compound & symmetry & case & theory & remark & result & expt. \\
\hline
GeSi₂O₆ & C2/c, No. 15 & - & DFT (r2SCAN) & - & density 3.819 g/cm³; mean distance to the nearest neighbour 1.640 Å; lattice constant a 9.351 Å; lattice constant b 8.458 Å; lattice constant c 5.260 Å; β of the conventional cell 110.0 ° & - \\
NiAs-type NiTe & P63/mmc & - & DFT (LDA) & - & density of states within about 0.2 eV of the Fermi level 0.609 states/eV per atom; mean Fermi velocity 4.790 10⁵ m/s & - \\
NiCo₂Si₆ & I4/mmm, No. 139 & - & DFT (r2SCAN) & - & density of states within about 0.2 eV of the Fermi level 0.227 states/eV per atom & - \\
FeOCl-type titanium nitride bromide & - & under biaxial strain of +0.75% in the (001) plane & PBE+D3(BJ) & doubtful & electron effective mass 0.28 m_e & - \\
PbBaO₂S & P4/mmm, No. 123 & at a pressure of 4.5 GPa & DFT-PBE & - & change in volume -5.524 % & - \\
B₂Te₃ & R3̄c, No. 167 & - & vdW-DF & - & electron effective mass 0.31 m_e & - \\
Cr5B2Si & I4/mcm & - & DFT-PBEsol & - & formation energy -0.4 eV/atom & - \\
IrCoCl₆ & - & freestanding sheet & HSE03 & - & computed smallest direct gap 2.214 eV & - \\
LuTaO₄ (lutetium tantalate) & P2₁/c, No. 14 & - & DFT-PBE & doubtful & electron effective mass 1.60 m_e & - \\
VPO₅ (vanadium oxyphosphate) & C2/m, No. 12 & shear strain of +4.5% between the [010] and [100] directions & DFT-PBEsol & - & hole mass (harmonic mean over directions) 2.447 m_e; energy relative to the unstrained cell 0.782 meV/atom; shear stress 0.470 GPa & - \\
hexagonal gallium(II) telluride & P6₃/mmc, No. 194 & - & DFT (LDA) & doubtful & shear modulus (Hill average) 15.24 GPa; Young's modulus (Hill average) 37.88 GPa; elastic constant C11 75.64 GPa; elastic constant C12 26.89 GPa; elastic constant C13 13.09 GPa; elastic constant C33 19.14 GPa & - \\
Bi₂Ca₂Ba & P3̄m1, No. 164 & - & HSE06@PBE & - & computed band gap 1.6 eV & - \\
SnPb₆S₇ & R3̄m, No. 166 & at a pressure of 1.5 GPa & DFT-PBE & - & computed smallest direct gap 0.229 eV & - \\
Ni₂Pd₂Pt₃ & R3m, No. 160 & - & DFT-PBE & - & magnetic moment 0.4 μB/atom & - \\
In2PSb & R3m & - & DFT-PBEsol & - & lattice constant a 4.366 Å; lattice constant c 21.52 Å; density 5.363 g/cm³; mean distance to the nearest neighbour 2.613 Å & - \\
TiSe₂O₆ & P2₁/c, No. 14 & under biaxial strain of -1.5% in the (100) plane & DFT-PBE & - & lattice constant a 4.875 Å; lattice constant b 8.349 Å; lattice constant c 7.019 Å; density 3.764 g/cm³; mean distance to the nearest neighbour 1.744 Å; shortest distance from Ti to its first shell of neighbours 1.934 Å & TiSe2O6 (P21/c): a = 4.741, b = 8.255, c = 6.755 Å (crystal structure determination, on the paper's own axes) \\
PtLiF₆ & R3̄, No. 148 & - & revTPSS & - & density of states within about 0.2 eV of the Fermi level 0.988 states/eV per atom & - \\
GeSiO₄ & Cmmm, No. 65 & under biaxial strain of +3% in the (001) plane & DFT (r2SCAN) & - & energy relative to the unstrained cell 20.35 meV/atom; mean in-plane stress, positive in tension 11.69 GPa & - \\
FeCu₃ & Fm3̄m, No. 225 & keeping the Ni₃Fe lattice & AM05 & - & density of states within about 0.2 eV of the Fermi level 0.541 states/eV per atom; mean Fermi velocity 4.222 10⁵ m/s; spin polarisation near the Fermi level -43.86 %; largest spin moment on one atom 2.570 μB & - \\
Hg₅CdTe₆ & P31m, No. 157 & - & Stillinger-Weber (force field) & - & shear modulus (Hill average) 15.28 GPa; Young's modulus (Hill average) 40.91 GPa; elastic constant C11 63.89 GPa; elastic constant C12 33.15 GPa; elastic constant C13 30.03 GPa; elastic constant C33 67.02 GPa & - \\
MoW₂TaSi₈ & P2/m, No. 10 & - & SCAN & - & density of states within about 0.4 eV of the Fermi level 0.222 states/eV per atom & - \\
CuLiBr₂ & P4̄m2, No. 115 & under biaxial strain of +0.75% in the (001) plane & PBE+D3(BJ) & - & lowest optical phonon at the zone centre (negative if imaginary) 74.01 cm⁻¹; mean electronic relative permittivity 4.093; long-wavelength refractive index (mean over directions) 2.023 & - \\
Hg₄S₃Se & P3m1, No. 156 & - & MACE-MPA-0 (machine-learned potential) & - & bulk modulus 45 GPa & - \\
ZrSSe & - & freestanding sheet, +2% equibiaxial in-plane strain & rSCAN & doubtful & electron affinity 5.0 eV & - \\